compound; space group; theory; result; measured
monoclinic Zn3Te2S; Cc; r²SCANh; "electronic contribution to the dielectric constant 6.77; lowest zone-centre optical mode frequency 51 cm⁻¹; highest Γ-point phonon frequency including LO–TO splitting 313 cm⁻¹"; -
hexagonal GdB3O6; P-6c2; HSE06, on the structure from r²SCAN; electronic contribution to the dielectric constant 2.20; -
tetragonal Lu2W3O12; P-421m; r²SCANh; "electronic contribution to the dielectric constant 3.07; lowest zone-centre optical mode frequency 37 cm⁻¹; highest Γ-point phonon frequency including LO–TO splitting 1033 cm⁻¹"; -
trigonal Zn3NiTi2O9; P3c1; r2SCAN; "electronic contribution to the dielectric constant 8.20; lowest zone-centre optical mode frequency 73 cm⁻¹; highest Γ-point phonon frequency including LO–TO splitting 790 cm⁻¹"; -
orthorhombic ScGaO3; Pna21; r2SCAN; "electronic contribution to the dielectric constant 4.03; lowest zone-centre optical mode frequency 82 cm⁻¹; highest Γ-point phonon frequency including LO–TO splitting 783 cm⁻¹; mean infrared-active phonon frequency 238 cm⁻¹"; -
tetragonal WO3; P4/ncc; r²SCAN+U; "electronic contribution to the dielectric constant 5.60; minimum optical vibrational frequency -100 cm⁻¹; highest Γ-point phonon frequency including LO–TO splitting 1079 cm⁻¹; greatest of the three principal refractive indices 2.49; largest principal Born effective charge of W 10.57 e"; WO3 (P21/c): electronic permittivity 5 (300 K)
cubic LiSbSe2; Fd-3m; r2SCAN; "electronic contribution to the dielectric constant 12.15; lowest zone-centre optical mode frequency -18 cm⁻¹; highest Γ-point phonon frequency including LO–TO splitting 266 cm⁻¹"; -
orthorhombic GaSe; Pnnm; r²SCANh; "electronic contribution to the dielectric constant 7.10; lowest zone-centre optical mode frequency 54 cm⁻¹; highest Γ-point phonon frequency including LO–TO splitting 303 cm⁻¹"; GaSe (phase not stated): electronic permittivity 7 (single crystal, optical dielectric constant)
CaIrO3-type Al2O3; Cmcm; r²SCAN0; "electronic contribution to the dielectric constant 3.12; lowest zone-centre optical mode frequency 92 cm⁻¹; highest Γ-point phonon frequency including LO–TO splitting 950 cm⁻¹"; Al2O3 (amorphous): electronic permittivity 3.2
MgZnIn4Ge2N8; P-4; r²SCANh; "electronic contribution to the dielectric constant 6.01; lowest zone-centre optical mode frequency 103 cm⁻¹; highest Γ-point phonon frequency including LO–TO splitting 742 cm⁻¹"; -
orthorhombic SiO2; Pna21; r2SCAN; "electronic contribution to the dielectric constant 2.15; lowest zone-centre optical mode frequency 74 cm⁻¹; highest Γ-point phonon frequency including LO–TO splitting 1264 cm⁻¹"; SiO2 (amorphous): electronic permittivity 2.1
tetragonal InO; I4/mmm; r²SCANh; "electronic contribution to the dielectric constant 4.83; lowest zone-centre optical mode frequency 139 cm⁻¹; highest Γ-point phonon frequency including LO–TO splitting 539 cm⁻¹"; -
orthorhombic TiO2; Pbcn; r²SCANh; "electronic contribution to the dielectric constant 6.29; lowest zone-centre optical mode frequency 51 cm⁻¹; highest Γ-point phonon frequency including LO–TO splitting 852 cm⁻¹"; TiO2 (rutile, P42/mnm): electronic permittivity 7.37 (weighted mean over directions)
Bi2In3Sb4S12Cl3; C2/m; r2SCAN; electronic contribution to the dielectric constant 9.28; -
W15O42(PO4)2; R-3; r2SCAN; "electronic contribution to the dielectric constant 4.45; lowest zone-centre optical mode frequency -69 cm⁻¹; highest Γ-point phonon frequency including LO–TO splitting 1356 cm⁻¹; largest principal Born effective charge of W 12.98 e; greatest of the three principal refractive indices 2.11"; -
triclinic Fe9O10; P-1; HSE06, on the structure from r²SCAN+U; electronic contribution to the dielectric constant 5.72; -
tetragonal ordered Ge0.75Si0.25S2; I-4; r2SCAN; "electronic contribution to the dielectric constant 4.59; lowest zone-centre optical mode frequency 35 cm⁻¹; highest Γ-point phonon frequency including LO–TO splitting 574 cm⁻¹; largest eigenvalue of the static dielectric tensor 6.2"; -
AlNb3O6; P6322; r²SCANh; "electronic contribution to the dielectric constant 8.61; lowest zone-centre optical mode frequency 94 cm⁻¹; highest Γ-point phonon frequency including LO–TO splitting 765 cm⁻¹"; -
LuTaO4; I41md; HSE06; "electronic contribution to the dielectric constant 4.18; lowest zone-centre optical mode frequency 69 cm⁻¹; highest Γ-point phonon frequency including LO–TO splitting 866 cm⁻¹"; LuTaO4 (M'-type fergusonite, P2/a, P2/c): electronic permittivity 4.18 (ceramic, 300 K, infrared reflectivity fit)
tetragonal LiZnAlAs2; P-4m2; HSEsol; "electronic contribution to the dielectric constant 8.99; lowest zone-centre optical mode frequency 99 cm⁻¹; highest Γ-point phonon frequency including LO–TO splitting 417 cm⁻¹"; -
orthorhombic LuBO3; Imma; PBE0; "electronic contribution to the dielectric constant 3.37; lowest zone-centre optical mode frequency -187 cm⁻¹; highest Γ-point phonon frequency including LO–TO splitting 1467 cm⁻¹"; -
CaHg3Ti4O12; R3; r²SCANh; "electronic contribution to the dielectric constant 6.24; lowest zone-centre optical mode frequency 43 cm⁻¹; highest Γ-point phonon frequency including LO–TO splitting 774 cm⁻¹"; -
orthorhombic CaGeN2; Pna21; r2SCAN; "electronic contribution to the dielectric constant 5.06; lowest zone-centre optical mode frequency 115 cm⁻¹; highest Γ-point phonon frequency including LO–TO splitting 824 cm⁻¹"; -
rhombohedral GdFeO3; R3c; HSE06, on the structure from r²SCAN+U; electronic contribution to the dielectric constant 5.08; -